Computed values

LDA run on lanthanum dititanate in Fd-3m finished: E_form = -3.64 eV per atom
VASP (PBE, half hole) run on HO-Si-NH-Si(O)-OCH3 dimer structure at ε = +2% finished: ΔBE(Si 2p, left atom) = 1.42 eV, Si 2p XPS shift of the right-hand atom = 1.80 eV
r2SCAN+rVV10 run on BaTh4Co4 in Pmmn finished: average volume per atom = 23.7 A^3/atom
LDA run on Ca5Pd2Bi in I4/mcm finished: calculated density = 4.90 g cm⁻³, density of states at the Fermi level = 0.63 per eV per atom
Our DFT code (r2SCAN) run on diamond (C) containing 10^19.4 B atoms/cm³, synthesized in 10^−1 bar of hydrogen at 1700 °C and subsequently heat-treated at 600 °C (remark: hydrogen from H2 or its compound with the anion, whichever gives it the lower chemical potential; an upper limit) finished: log10 of the compensating charge concentration in cm⁻³ = 12
VASP (mBJ) run on Al3GaAs4 region 1.15 µm thick with a doping level of 1 × 10¹⁵ cm⁻³ finished: breakdown voltage = 52.3 V, electron impact ionization threshold = 3.36 eV
r2SCAN+rVV10 run on RaCuN in Cmcm, (100) slab finished: surface formation energy = 0.65 J/m²
r2SCAN+rVV10 run on La2Ni2As in Cmcm finished: magnetic moment = 0.00 μB/atom
PBE run on Ba5LaBi3 in Fmmm, (011) slab finished: surface formation energy = 0.39 J/m²
r2SCAN+rVV10 run on Sc2MgPo2Te2 in R-3m finished: computed direct band gap = 1.59 eV
r2SCAN+rVV10 run on Cd2V2O7 in Fd-3m finished: average volume per atom = 11.0 A^3/atom [expt.: Cd2V2O7 (P-1): volume = 12.79 Å³/atom (296 K, diffraction)]
r2SCAN run on CaPtAl4Si2 in P-3m1, (0001) surface, another cut finished: surface formation energy = 1.23 J/m²